DFT results

PBEsol gives GaSn4 [Ccce] a volume of 25.7 Å³ per atom.

PET-OMAD-S (machine-learned potential) gives Mg₂CdZn₂O₅ [R3m, #160] (-1.5% axial strain in the [0001] direction) a volume of 12.6 Å³ per atom.

SevenNet-l3i5 (machine-learned potential) predicts that Y₂Sc₂InN₅ [R3m, #160] has a volume of 13.2 Å³ per atom.

PBE predicts that Sn3Ge4Te7 [C2/m] (+1.5% biaxial strain in the (010) plane) has a volume of 30.2 Å³ per atom.

Measurements on BaTiO3 (P4mm) find a volume of 12.86 Å³/atom (diffraction). rev-vdW-DF2 gives tetragonal perovskite barium titanate a volume of 13.2 Å³ per atom.

rVV10 gives ReCu₂Cl₆ [R-3, #148] (remark: not the ground state) a volume of 21.9 Å³ per atom.

Stillinger-Weber (force field) predicts that HgZnSe₂ [P3m1, #156] (P3m1 ordering, 12% unlike pairs) has a volume of 25.3 Å³ per atom.

Experiment gives MoP (P-6m2) a volume of 14.35 Å³/atom (diffraction). PBEsol gives molybdenum phosphide [P4/nmm, #129] a volume of 13.5 Å³ per atom.

PET-MAD-S 1.6 (machine-learned potential) gives LiHV2O6 [R3] a volume of 9.4 Å³ per atom.

PBE gives HfZrNbN₃ [Imm2, #44] (-2% axial strain in the [100] direction) a volume of 11.5 Å³ per atom.

PET-OMAD-S+D3(BJ) (machine-learned potential) gives lanthanum yttrium oxide [P3m1, #156] (+0.75% axial strain in the [0001] direction) a volume of 14.6 Å³ per atom.

PBE predicts that titanium orthosilicate [Cmmm, #65] (+1% axial strain in the [001] direction) has a volume of 9.4 Å³ per atom.

PET-OMAD-S+D3(BJ) (machine-learned potential) predicts that BST50 [Pmm2, #25] (under 6 GPa pressure) has a volume of 11.5 Å³ per atom.

LDA predicts that AlB₇N₈ [Imm2, #44] has a volume of 9.2 Å³ per atom.

PET-OMat-S+D3(BJ) (machine-learned potential) gives WMoSe₂Te₂ [Imm2, #44] (+3% axial strain in the [001] direction) a volume of 22.6 Å³ per atom.

PBEsol predicts that MnCuGa₂ [P4/mmm, #123] has a volume of 12.9 Å³ per atom.